Simulation summary

- Na₂CdBr₄ in Cmmm, No. 65: r2SCAN+rVV10 frequency of the highest optical mode at q = 0 neglecting LO–TO splitting 200 cm-1, phonon frequency ω of the strongest Raman-active mode with 120 < ω < 400 cm⁻¹ 134 cm-1, differential Raman cross-section per unit volume of the most intense peak between 120 and 400 cm⁻¹ 196.3 10⁻⁹ per cm and steradian, area of the most intense Raman band in the 120–400 cm⁻¹ range as a percentage of the full-spectrum area 69 %, total Raman dS/dΩ (non-LO modes, 120–400 cm⁻¹) 243.6 10⁻⁹ per cm and steradian
- Ag2ZnSiO4 in Pc: r2SCAN meta-GGA rigidity modulus 18 GPa, elastic modulus 52 GPa
- YZr₃Mn₄Fe₁₆ in P-43m, No. 215: r2SCAN meta-GGA formation enthalpy -0.06 eV atom⁻¹
- SnSe in R3m, No. 160: HSE06 hybrid DFT atomic volume 27.8 Å³ per atom; vs measured: SnSe (Fm-3m): volume 27.27 Å³/atom (diffraction)
- Cu₅Al₉TiS₂₀ in Cm, No. 8, (110) face: r2SCAN meta-GGA surface formation energy 0.56 J m-2
- HgZn₃O₄ in Pmn2₁, No. 31: r2SCAN meta-GGA rigidity modulus 29 GPa, elastic modulus 81 GPa
- half-Heusler MnNiAs, (110) face: r2SCAN meta-GGA surface formation energy 1.41 J m-2
- Ni4GeSi3 in Pm: phonons alone in PBEsol, at 300 K electron mean free path at 300 K 14.4 nm
- NaOCN in R3m, No. 160: rev-vdW-DF2 mass per unit volume 1.91 g/cm^3, E_compound − E_competing phases 88 meV per atom; vs measured: density 1.937 g/cm³ (F5_1 type)
- ScTaMn₃Co in P2₁3, No. 198: r2SCAN meta-GGA maximum local magnetic moment 3.11 μ_B, magnetisation μ_0M 1.04 T, absolute value of the spin polarization at E_F 46 %
- Ba₇Ru₂O₁₂ in P2₁2₁2, No. 18: r2SCAN meta-GGA mass per unit volume 6.12 g/cm^3, E_compound − E_competing phases 77 meV per atom, atomisation energy per atom 5.26 eV atom⁻¹
- YAuO₂ in P2/c, No. 13: r2SCAN meta-GGA mass per unit volume 8.29 g/cm^3, E_compound − E_competing phases 127 meV per atom, atomisation energy per atom 5.68 eV atom⁻¹
- TiGe₂O₆ in P4₂/mnm, No. 136, temperature: 300, grain: 20, mass of: Ti, mass: 54.9: Boltzmann equation in r2SCAN, with Ti's mass set to 54.9 coherence fraction κ_C/(κ_P + κ_C) at 300 K from r2SCAN BTE calculations with one element's mass modified 4.88 %, four-phonon scattering fraction for heat-carrying modes at 300 K from the Boltzmann transport equation with r2SCAN and an altered atomic mass for one element 4.1 %, phonon mean free path at 50% cumulative lattice thermal conductivity at 300 K (BTE, r2SCAN, one element's mass changed) 46.6 nm, a-axis lattice thermal conductivity κ_lat at 300 K with mass substitution on one element (r2SCAN, phonon BTE) 15.95 W/(m·K), b-axis lattice thermal conductivity at 300 K (BTE, r2SCAN) with the atomic mass of one element changed 15.95 W/(m·K), κ_ph ∥ c (300 K, phonon BTE, DFT-r2SCAN, modified mass for one element) 20.51 W/(m·K)
- BaCeAs₂ in Fd-3m, No. 227: r2SCAN+rVV10 calculated E_gap 0.72 eV
- Nb₃C₂N in P6₃/mmc, No. 194: r2SCAN meta-GGA bulk modulus K 310 GPa
- CoHfTe in F-43m, No. 216: r2SCAN meta-GGA current spin polarization (I_maj − I_min)/(I_maj + I_min) 0.00 %, minimum plasma frequency over all directions 4.18 eV, maximum plasma frequency over all directions 4.18 eV, ρ × λ 12.0 10⁻¹⁶ Ω m², ρλ figure of merit along the optimum axis 12.0 10⁻¹⁶ Ω m², worst-axis ρλ product 12.0 10⁻¹⁶ Ω m²